DFT results

[r2SCAN meta-GGA] tetragonal YNi2Al2 (I4/mmm): bulk modulus = 118 GPa
[r2SCAN meta-GGA] orthorhombic Pr2Ni2Sn (Immm): bulk modulus = 82 GPa
[r2SCAN meta-GGA] rhombohedral Y8C3NS4 (R-3m): bulk modulus = 115 GPa
[r2SCAN meta-GGA] TaNi2Ir (Cmcm): bulk modulus = 274 GPa
[r2SCAN meta-GGA] BaGeTeO6 (P-6c2): bulk modulus = 106 GPa
[r2SCAN+rVV10] monoclinic SnBr4·5H2O (C2/c): bulk modulus = 18 GPa
[r2SCAN meta-GGA] FeNiPt (Amm2): bulk modulus = 213 GPa
[r2SCAN meta-GGA] tetragonal PdPt9Ga2 (P4/mmm): bulk modulus = 243 GPa
[r2SCAN meta-GGA] Ba2Cu3P4 (Ibam): bulk modulus = 74 GPa
[r2SCAN meta-GGA] orthorhombic Sc4Rh3Au (Pmmm): bulk modulus = 140 GPa
[r2SCAN meta-GGA] triclinic Sr5Ru2N7 (P-1): bulk modulus = 76 GPa
[r2SCAN meta-GGA] monoclinic MgAg2Au8 (C2/m): bulk modulus = 134 GPa
[r2SCAN meta-GGA] rhombohedral CuGePS (R3m): bulk modulus = 86 GPa
[r2SCAN meta-GGA] L21 Ni2VGa: bulk modulus = 206 GPa
[r2SCAN meta-GGA] 9R copper: bulk modulus = 164 GPa [observed: Cu (Fm-3m): bulk modulus = 137 GPa]
[r2SCAN meta-GGA] Hf2BC (Cmcm): bulk modulus = 218 GPa
[r2SCAN meta-GGA] monoclinic Hf2TiN2 (C2/m): bulk modulus = 218 GPa
[r2SCAN meta-GGA] FeRuRh2Ir4 (P4/mmm): bulk modulus = 311 GPa
[r2SCAN+rVV10] NbP2S6 (P1): bulk modulus = 24 GPa
[r2SCAN meta-GGA] orthorhombic SrMgAg (Pnma): bulk modulus = 35 GPa
[r2SCAN+rVV10] triclinic C12H12BIN8Pb (P-1): bulk modulus = 13 GPa
[r2SCAN meta-GGA] Ti5Mn4Al (P4/mmm): bulk modulus = 105 GPa
[r2SCAN meta-GGA] CrB-type ZrNi: bulk modulus = 147 GPa
[r2SCAN meta-GGA] tetragonal Ca2Pt7GaSi3 (I-4m2): bulk modulus = 155 GPa